Compound & Symmetry & System & experiment & Theory & Mean atomic volume [Å^3/atom] \\
\hline
NaCl-type strontium selenide & - & (001) plane strained biaxially by -3.6% & unstrained SrSe (Fm-3m): volume 30.23 Å³/atom (diffraction) & DFT (PBEsol) & 28.0 \\
Li2CuPb & F-43m & - & - & DFT-LDA & 15.6 \\
antiperovskite Ti$_{3}$InC & Pm$\bar{3}$m, No. 221 & - & - & DFT-LDA & 14.4 \\
NbRu2Al & Fm-3m & at 6 GPa & NbRu2Al (Fm-3m) at ambient pressure: volume 14.43 Å³/atom (diffraction) & DFT-LDA & 13.8 \\
zinc-blende ZnTe & - & at 1 GPa & ZnTe (F-43m) at ambient pressure: volume 28.22 Å³/atom (diffraction) & PBE+U & 28.6 \\
zinc-blende indium phosphide & F$\bar{4}$3m, No. 216 & (001) plane strained biaxially by +0.75% & unstrained InP (F-43m): volume 25.27 Å³/atom (diffraction) & PET-MAD-S 1.6 (machine-learned potential) & 25.9 \\
delafossite silver indium oxide & - & - & volume 14.63 Å³/atom (diffraction) & DFT (PBE) & 15.4 \\
rutile tin dioxide & - & - & volume 11.91 Å³/atom (diffraction) & TPSS & 12.4 \\
TiTa$_{3}$ & Cmmm, No. 65 & - & - & PET-OMat-S (machine-learned potential) & 18.0 \\
Al2SbP & P-4m2 & - & - & DFT-LDA & 23.9 \\
RhAl3 & Pm-3m & - & - & PW91 & 14.6 \\
layered hexagonal MgMoN$_{2}$ & - & at 8 GPa & MgMoN2 (P63/mmc) at ambient pressure: volume 9.68 Å³/atom (298 K, diffraction) & DFT (PBEsol) & 9.3 \\
TaW$_{3}$ & P4/mmm, No. 123 & - & - & DFT (PBEsol) & 16.1 \\
ordered Mg$_{0.5}$Zn$_{0.5}$O & P3m1, No. 156 & (0001) plane strained biaxially by -1% & - & DFT (PBEsol) & 11.7 \\
cubic tin telluride & - & at 1.5 GPa & SnTe (Fm-3m) at ambient pressure: volume 31.11 Å³/atom (diffraction) & PET-OMAD-S (machine-learned potential) & 30.0 \\
AuCu3-type ScPd$_{3}$ & - & - & volume 15.63 Å³/atom (diffraction) & DFT (PBEsol) & 15.3 \\
BeZnSe$_{2}$ & R3m, No. 160 & (0001) plane strained biaxially by +0.5% & - & DFT (PBEsol) & 19.8 \\
ordered Ge$_{0.75}$Si$_{0.25}$ & P3m1, No. 156 & (0001) plane strained biaxially by -1.5% & - & PBE+D3(BJ) & 21.6 \\
GeO$_{2}$ (germanium dioxide) & Fm$\bar{3}$m, No. 225 & - & GeO2 (P42/mnm): volume 9.21 Å³/atom (diffraction) & PET-OMAD-S (machine-learned potential) & 9.0 \\
ordered HgSe$_{0.25}$S$_{0.75}$ & P$\bar{4}$3m, No. 215 & - & - & WC & 26.9 \\
LaAl & Cmcm & - & - & PET-OMat-S (machine-learned potential) & 29.4 \\
cubic diamond (carbon) & - & - & volume 5.67 Å³/atom (323 K, diffraction) & r2SCAN meta-GGA & 5.6 \\
AgCuGa & P3m1, No. 156 & - & - & r2SCAN meta-GGA & 15.0 \\
CrB-type calcium monosilicide & Cmcm, No. 63 & at 8 GPa & CaSi (Cmcm) at ambient pressure: volume 24.22 Å³/atom (diffraction) & DFT (PBE) & 21.2 \\